HISS gives GaAu2Sc (Fm-3m, #225) an electronic density of states near the Fermi level (within about 0.2 eV) of 0.323 states/eV per atom and an average vF of 9.660 10⁵ m/s.
DFT (PBEsol) gives Ga2La3 (I4/mmm, #139) (constrained to the La3Cd2 lattice) an electronic density of states near the Fermi level (within about 0.2 eV) of 1.288 states/eV per atom.
r2SCAN meta-GGA predicts that ZnRuTi2 (P4/mmm, #123) has an electronic density of states near the Fermi level (within about 0.2 eV) of 0.396 states/eV per atom and an average vF of 3.326 10⁵ m/s.
r2SCAN meta-GGA gives Li5In4 (P-3m1) an electronic density of states near the Fermi level (within about 0.2 eV) of 0.158 states/eV per atom.
WC predicts that Ba2Al (I4/mmm) has an electronic density of states near the Fermi level (within about 0.2 eV) of 0.753 states/eV per atom and an average vF of 4.538 10⁵ m/s.
rVV10 gives TiZrHfTeSe5 (P1, #1) (constrained to the HfZrTiTeS5 lattice) an electronic density of states near the Fermi level (within about 0.2 eV) of 0.259 states/eV per atom.
HISS predicts that 4H-metallic silver (P6_3/mmc, #194) (under uniaxial strain of +2.4% in the [11-20] direction) has an electronic density of states near the Fermi level (within about 0.2 eV) of 0.230 states/eV per atom, an average vF of 15.35 10⁵ m/s, an energy difference ΔE with respect to the unstrained lattice of 2.002 meV per atom and a tension-positive uniaxial stress of 1.231 GPa.
DFT (PBEsol) gives Ag2Pt5Pd (Immm, #71) (under uniaxial strain of +0.8% in the [001] direction) an electronic density of states near the Fermi level (within about 0.2 eV) of 0.951 states/eV per atom, an energy difference ΔE with respect to the unstrained lattice of 0.497 meV per atom and a tension-positive uniaxial stress of 1.276 GPa.
HSEsol+SOC predicts that Ti3InO (Cmmm) has an electronic density of states near the Fermi level (within about 0.2 eV) of 0.444 states/eV per atom.
optB88-vdW gives TaPd5 (Cmmm) (+2.4% biaxial strain in the (010) plane, other dimensions held) an electronic density of states near the Fermi level (within about 0.2 eV) of 0.541 states/eV per atom.
WC+SOC predicts that LaNi2Mg (R-3m) (on the lattice of LaNi2In) has an electronic density of states near the Fermi level (within about 0.2 eV) of 0.665 states/eV per atom and an average vF of 3.328 10⁵ m/s.
LDA (VWN) predicts that Ca2Pd3Sb (R-3m) has an electronic density of states near the Fermi level (within about 0.2 eV) of 0.482 states/eV per atom.
AM05 gives ordered Al0.5Ga0.5Pd (Cmcm, #63) an electronic density of states near the Fermi level (within about 0.2 eV) of 0.334 states/eV per atom.
r2SCAN meta-GGA gives RhMnCaP2 (I-4m2, #119) (uniaxially strained by +1% along [100], zero transverse strain) an electronic density of states near the Fermi level (within about 0.2 eV) of 0.367 states/eV per atom, an energy difference ΔE with respect to the unstrained lattice of 1.312 meV per atom and a tension-positive uniaxial stress of 2.743 GPa.
DFT (PBEsol) gives RhMo2 (I4/mmm, #139) an electronic density of states near the Fermi level (within about 0.2 eV) of 0.502 states/eV per atom, an average vF of 6.097 10⁵ m/s, a direction-averaged Drude plasma frequency of 6.470 eV, a Drude ħω_p (ab-plane component) of 6.795 eV, a Drude ħω_p (c-axis component) of 5.767 eV and a direction-averaged ρλ of 9.269 10⁻¹⁶ Ω m².
HSE06 hybrid DFT predicts that hcp cobalt metal (P6_3/mmc, #194) (remark: doubtful: it relaxed to a cell whose proportions differ from the given one's by over 8%) has an electronic density of states near the Fermi level (within about 0.2 eV) of 0.679 states/eV per atom, a spin polarisation in the vicinity of the Fermi level of -67.98 % and a maximum site-projected spin moment of 2.234 μ_B. As measured, it has an ordered moment of 1.71 μB (powder, for Co).
AM05 predicts that B2 ruthenium monosilicide (sheared by +1.12% between the [110] and [001] axes) has an electronic density of states near the Fermi level (within about 0.2 eV) of 0.110 states/eV per atom, an energy difference ΔE with respect to the unstrained lattice of 0.443 meV per atom and a σ_shear of 1.072 GPa.
WC predicts that YLaMg4 (F-43m, #216) has an electronic density of states near the Fermi level (within about 0.2 eV) of 1.068 states/eV per atom.
MS0 gives SnAg2CuTe4 (I-42m, #121) an electronic density of states near the Fermi level (within about 0.2 eV) of 0.468 states/eV per atom.
DFT-LDA predicts that SnCdNaK (F-43m, #216) has an electronic density of states near the Fermi level (within about 0.2 eV) of 0.158 states/eV per atom and an average vF of 5.440 10⁵ m/s.
r2SCAN+D3(BJ) gives MoNbSi4 (C2/m, #12) (1.5 GPa) an electronic density of states near the Fermi level (within about 0.2 eV) of 0.260 states/eV per atom.
HSE12s gives 3R-niobium(IV) selenide an electronic density of states near the Fermi level (within about 0.2 eV) of 0.770 states/eV per atom and an average vF of 2.767 10⁵ m/s.
optB86b-vdW gives Au3W (Pmmm, #47) an electronic density of states near the Fermi level (within about 0.2 eV) of 0.595 states/eV per atom and an average vF of 4.456 10⁵ m/s.
rSCAN gives SnHf4C2As (P-6m2, #187) an electronic density of states near the Fermi level (within about 0.2 eV) of 0.246 states/eV per atom.